{"compound": "γ-TiCu (100)", "space_group": "P4/nmm, no. 129", "system": "d_slab = 9.4 Å", "method": "PW91", "theoretical band gap [eV]": 0.00}
{"compound": "NbAs2 (100)", "space_group": "C2/m, no. 12", "system": "d_slab = 16.4 Å", "method": "HSEsol", "theoretical band gap [eV]": 0.00, "expt.": "bulk NbAs2 (C2/m): band gap = 0 eV (a metal, no gap)"}
{"compound": "Cr2GaC MAX phase (11-20)", "system": "d_slab = 7.1 Å", "method": "DFT-PBEsol", "remark": "doubtful", "theoretical band gap [eV]": 0.00, "expt.": "bulk Cr2GaC (Cr2AlC type, P63/mmc): band gap = 0 eV (a metal, no gap)"}
{"compound": "CaLaCd2 (110)", "space_group": "Fm-3m, no. 225", "system": "d_slab = 8.1 Å", "method": "DFT-r2SCAN", "theoretical band gap [eV]": 0.00}
{"compound": "cubic CsSnCl3", "space_group": "Pm-3m, no. 221", "method": "optB88-vdW", "theoretical band gap [eV]": 1.08, "expt.": "band gap = 2.83 eV (cubic perovskite, powder, 300 K, UV-visible diffuse reflectance)"}
{"compound": "Co3Se4 (001)", "space_group": "C2/m, no. 12", "system": "d_slab = 15.8 Å", "method": "DFT-HSE06", "theoretical band gap [eV]": 0.00}
{"compound": "InAl2P2As (100)", "space_group": "Imm2, no. 44", "system": "d_slab = 6.0 Å", "method": "PBE0@PBE", "theoretical band gap [eV]": 1.80}
{"compound": "Ge2SiN4", "space_group": "Pm, no. 6", "method": "HSE06@PBE", "theoretical band gap [eV]": 4.22}
{"compound": "Ca2N", "system": "(11-20)-oriented film, roughly 9 Å in thickness, outermost Ca sites occupied by Ba", "method": "rVV10", "theoretical band gap [eV]": 0.00}
{"compound": "Te2GeO6 (010)", "space_group": "P21/c, no. 14", "system": "d_slab = 13.7 Å", "method": "HSE06@PBE", "theoretical band gap [eV]": 4.00}
{"compound": "HfPtSi (010)", "space_group": "Pnma, no. 62", "system": "d_slab = 7.7 Å", "method": "LAK", "theoretical band gap [eV]": 0.00}
{"compound": "RuAsN", "space_group": "Pmn21", "method": "DFT-PBEsol", "theoretical band gap [eV]": 0.00}
{"compound": "CaF2 (111)", "space_group": "Fm-3m, no. 225", "system": "d_slab = 15.6 Å", "method": "DFT-HSE06", "theoretical band gap [eV]": 8.59, "expt.": "bulk CaF2 (Fm-3m): band gap = 12.0 eV"}
{"compound": "PbCdTe2", "space_group": "R-3m", "method": "RPBE", "theoretical band gap [eV]": 0.00}
{"compound": "1T-HfSe2", "space_group": "P-3m1, no. 164", "system": "nanosheet, 4 layers thick", "method": "r²SCAN+D3(BJ)", "theoretical band gap [eV]": 0.86, "expt.": "bulk HfSe2 (P-3m1): band gap = 1.1 eV"}
{"compound": "LiI", "system": "(110)-oriented film, roughly 11 Å in thickness, outermost I sites occupied by Br", "method": "HSE06@PBE", "theoretical band gap [eV]": 4.11}
{"compound": "hexagonal GeO2 (0001)", "system": "d_slab = 5.6 Å", "method": "DFT-r2SCAN", "theoretical band gap [eV]": 2.48, "expt.": "bulk GeO2 (hexagonal, quartz type, P3121): band gap = 6.6 eV"}
{"compound": "ordered Na2Sr0.5Ca0.5V4O12", "space_group": "P422, no. 89", "method": "DFT-PBE", "remark": "doubtful: the cell isn't fully relaxed", "theoretical band gap [eV]": 2.87}
{"compound": "SnPtS2Se2", "space_group": "P2/m", "system": "sheet, 3 layers", "method": "HSE06@PBE", "theoretical band gap [eV]": 1.60}
{"compound": "CrSiTe3", "space_group": "R-3, no. 148", "method": "HSEsol", "remark": "doubtful: the step to a band edge, which was taken from another method's bands, may not hold here", "theoretical band gap [eV]": 0.88, "expt.": "band gap = 0.4 eV (layered rhombohedral R-3, single crystal, 300 K, UV-visible absorption)"}
{"compound": "c-BP", "method": "GW (G0W0 from PBE)", "theoretical band gap [eV]": 1.97, "expt.": "band gap = 2.1 eV (indirect)"}
{"compound": "ordered Zr0.5Ti0.5O2 (010)", "space_group": "P21/m, no. 11", "system": "d_slab = 3.8 Å", "method": "HSEsol", "theoretical band gap [eV]": 5.67, "expt.": "bulk Zr0.5Ti0.5O2 (alloy, Pbcn): band gap = 3.65 eV (diffuse reflectance at room temperature)"}
{"compound": "Si3Ge2Sn", "space_group": "Imm2", "system": "(010) surface, 6.0 Å film, hydrogen-capped", "method": "HSE06@PBE", "theoretical band gap [eV]": 1.75}
{"compound": "beta-Ga2O3 (001)", "system": "d_slab = 11.3 Å", "method": "HSE06@PBE", "theoretical band gap [eV]": 2.85, "expt.": "bulk Ga2O3 (β, C2/m): optical gap = 4.7 eV (single crystal, (001) face, UV transmission)"}
{"compound": "theta-Al2Cu (101)", "system": "d_slab = 3.8 Å", "method": "DFT-PBEsol", "theoretical band gap [eV]": 0.00, "expt.": "bulk Al2Cu (Al2Cu type, I4/mcm): band gap = 0 eV (a metal, no gap)"}
{"compound": "Zr2Ti2VN5 (010)", "space_group": "Imm2, no. 44", "system": "d_slab = 4.4 Å", "method": "DFT-PBEsol", "theoretical band gap [eV]": 0.00}
{"compound": "Pb3S2Se", "space_group": "P-3m1", "method": "DFT-HSE06", "theoretical band gap [eV]": 0.91}
{"compound": "RhCo", "space_group": "P63/mmc, no. 194", "method": "DFT-PBEsol", "theoretical band gap [eV]": 0.00}
{"compound": "4H-SnS2", "space_group": "P63mc, no. 186", "system": "nanosheet, 3 layers thick", "method": "PBEsol+D3(BJ)", "theoretical band gap [eV]": 1.14, "expt.": "bulk SnS2 (4-layer polytype, P63mc): band gap = 2.22 eV (optical absorption)"}
{"compound": "brunogeierite (Fe2GeO4)", "method": "DFT-r2SCAN", "theoretical band gap [eV]": 0.00, "expt.": "optical gap = 2.3 eV (spinel, single crystal, approximate, optical absorption edge)"}
{"compound": "wurtzite MgO (11-20)", "space_group": "P63mc, no. 186", "system": "d_slab = 6.6 Å", "method": "HSE06+D3(BJ)", "theoretical band gap [eV]": 4.56, "expt.": "bulk MgO (Fm-3m): band gap = 7.6 eV"}
{"compound": "GaSe", "system": "nanosheet", "method": "HSE06@PBE", "theoretical band gap [eV]": 2.96}